Simulation summary

- Ti2NbMoN4 (P3m1): PBE lattice constant a 2.898 Å, lattice constant c 11.18 Å
- ordered Ta1.5Nb1.5Sn (Pmm2, no. 25): PBEsol lattice constant a 5.199 Å, lattice constant b 5.321 Å, lattice constant c 5.254 Å, density 12.10 g/cm³, mean distance to the nearest neighbour 2.665 Å, mean distance from Nb to its 14 nearest neighbours 3.062 Å
- YScAlN3 (P3m1, no. 156), selenium substitutional on nitrogen (Se_N) (next to 3 Sc and 3 Y), 16.7% Se: PBE lattice constant a 3.268 Å, lattice constant c 8.299 Å, mean distance from the doped site to its 6 nearest neighbours 2.768 Å, change in volume per atom 10.72 %
- Bi2O3 (P-421c): PBEsol lattice constant a 7.770 Å, lattice constant c 5.550 Å, density 9.237 g/cm³, mean distance to the nearest neighbour 2.136 Å, shortest distance between two atoms 2.126 Å; vs experiment: a = 7.741, c = 5.634 Å (β, metastable phase), density 9.14 g/cm³ (β, tetragonal)
- LiSrTiH6 (F-43m, no. 216): r2SCAN lattice constant a 7.638 Å
- Mg4GeSiO8 (P3m1, no. 156): r2SCAN lattice constant a 5.956 Å, lattice constant c 4.856 Å
- ordered GaTe0.5Se0.5 (P-6m2, no. 187), phosphorus substitutional on tellurium (P_Te), 1 in 8: PBE+D3(BJ) lattice constant a 3.924 Å, lattice constant c 16.02 Å, mean distance from the doped site to its 3 nearest neighbours 2.328 Å, change in volume per atom -2.665 %
- ordered Ge0.5Si2.5N4 (Pm, no. 6), bismuth substitutional on silicon (Bi_Si) (site 5 of 5), 1 in 15: PBE lattice constant a 7.895 Å, lattice constant b 3.017 Å, lattice constant c 7.838 Å, mean distance from the doped site to its 4 nearest neighbours 2.132 Å, change in volume per atom 3.777 %
- CdTe (cadmium telluride) (R3m, no. 160), chlorine substitutional on tellurium (Cl_Te), under +1% of biaxial strain in the (111) plane, 6.25% Cl: PBEsol lattice constant a 4.621 Å, lattice constant c 11.18 Å, mean distance from the doped site to its 4 nearest neighbours 2.853 Å, change in volume per atom -0.101 %
- Co3Ni2Si10 (C2/m, no. 12), aluminum substitutional on cobalt (Al_Co) (site 2 of 2), 1 in 6: PBE lattice constant a 6.652 Å, lattice constant b 19.29 Å, lattice constant c 3.859 Å, mean distance from the doped site to its 8 nearest neighbours 2.507 Å, change in volume per atom 3.768 %
- CuBiOTe (P4/nmm, no. 129): PBE lattice constant a 4.061 Å, lattice constant c 9.733 Å, density 8.611 g/cm³, mean distance to the nearest neighbour 2.522 Å, shortest distance between two atoms 2.374 Å; vs experiment: a = 4.042, c = 9.532 Å (powder XRD)
- rock-salt NbC (Fm-3m), Si substituting for C, 12.5% Si: PBEsol lattice constant a 4.541 Å, mean distance from the doped site to its 6 nearest neighbours 2.427 Å, change in volume per atom 6.440 %